Calculated properties

| formula | symmetry | case | theory | remark | average volume per atom [Å^3/atom] | experiment |
|---|---|---|---|---|---|---|
| tetragonal Cu4OCl2 | I4/mmm, #139 | at 9 GPa | DFT (PBEsol) | - | 13.1 | - |
| trigonal Hg3Zn3SeTe5 | P3m1, #156 | - | r2SCAN meta-GGA | - | 31.0 | - |
| hexagonal Ce-Hg-Sn compound CeHgSn | P6_3mc, #186 | - | SevenNet-l3i5 (machine-learned potential) | - | 27.9 | - |
| tetragonal PbTiO3 | - | - | rev-vdW-DF2 | - | 12.8 | volume 12.63 Å³/atom (diffraction) |
| rhombohedral ordered Zr0.25Hf0.75C | R-3m, #166 | - | DFT (PBE) | - | 12.7 | - |
| NiAs-type TiTe | - | - | SevenNet-0 (machine-learned potential) | - | 21.5 | volume 20.34 Å³/atom (diffraction) |
| Li2NbBiO6 | R3 | +4.5% biaxial strain in the (0001) plane | MACE-MPA-0 (machine-learned potential) | - | 13.4 | - |
| cubic Ti-Al compound Ti3Al | Fm-3m, #225 | - | DFT-LDA | - | 15.6 | Ti3Al (P63/mmc): volume 16.72 Å³/atom (300 K, diffraction) |
| orthorhombic hafnium tin sulfide (HfSnS4) | Imma, #74 | - | MACE-MPA-0 (machine-learned potential) | - | 23.9 | - |
| cubic TaC | - | - | DFT (PBEsol) | - | 11.0 | volume 11.04 Å³/atom (diffraction) |
| rhombohedral zinc bismuth cobalt oxide (Zn2BiCo3O8) | R-3m, #166 | - | PBE+U | - | 11.7 | - |
| tetragonal ScBSe3 | I-4m2, #119 | +1.5% biaxial strain in the (001) plane | DFT (PBE) | - | 21.1 | - |
| rhombohedral Ag2HN | R3m, #160 | - | r2SCAN meta-GGA | - | 13.3 | - |
| hexagonal zirconium titanium vanadium nitride (ZrTiVN) | P-6m2, #187 | -3% biaxial strain in the (0001) plane | PET-OMAD-S (machine-learned potential) | - | 13.4 | - |
| cubic titanium phosphide (TiP) | Fm-3m, #225 | started as C2/m | MACE-MPA-0 (machine-learned potential) | - | 15.0 | - |
| CrB-type VB | - | - | r2SCAN meta-GGA | - | 9.0 | volume 9.43 Å³/atom (diffraction) |
| InGaSSe | R3m | - | optB88-vdW | - | 26.4 | - |
| cubic Li-Mg-Pd-Hg compound LiMgPdHg | F-43m, #216 | - | DFT (PBE) | - | 17.4 | - |
| rhombohedral magnesium sulfide (MgS2) | R-3m, #166 | - | revPBE+D3(BJ) | - | 20.0 | - |
| NaCrP2S7 | C2 | - | PET-OMat-S (machine-learned potential) | - | 25.5 | - |
| monoclinic Ir-Ni-Cu-Al compound IrNi2Cu2Al5 | Cm, #8 | +1% biaxial strain in the (001) plane | DFT (PBE) | - | 14.1 | - |
| trigonal In4Te2SeS | P3m1, #156 | - | PBE+D3(BJ) | - | 31.4 | - |
| CoNi3SiGe3 | Pm | - | DFT (PBEsol) | - | 12.7 | - |
| rhombohedral HfSi6C7 | R3m, #160 | - | DFT (PBEsol) | - | 11.0 | - |
| monoclinic lanthanum gallium aluminum chloride (La3Ga2Al2Cl) | Cm, #8 | +0.8% uniaxial strain along [010] | MACE-MPA-0 (machine-learned potential) | - | 24.9 | - |
| orthorhombic PbSnSSe | Amm2, #38 | - | rev-vdW-DF2 | - | 26.5 | - |
| cinnabar-type HgSe | - | - | PET-OMat-S+D3(BJ) (machine-learned potential) | - | 25.9 | HgSe (F-43m): volume 27.98 Å³/atom (diffraction) |
| R8 Ge | R-3, #148 | +3% biaxial strain in the (0001) plane | Tersoff (force field) | - | 22.5 | unstrained Ge (Fd-3m): volume 22.64 Å³/atom (298 K, diffraction) |
| rhombohedral lithium iridium iron oxide (Li2IrFeO4) | R-3m, #166 | at 6 GPa | DFT (PBE) | doubtful: the run may have ended in a false, metastable or unconverged electronic or spin state | 9.0 | - |
| monoclinic ordered GaAs0.75P0.25 | Cm, #8 | -3% biaxial strain in the (001) plane | DFT (PBEsol) | - | 21.1 | - |
| trigonal chromium telluride (Cr5Te8) | P-3m1, #164 | at 0.5 GPa | DFT-LDA | - | 23.1 | - |
| L12 Ni3Fe | Pm-3m, #221 | - | PET-OMat-S (machine-learned potential) | - | 11.0 | volume 11.14 Å³/atom (diffraction) |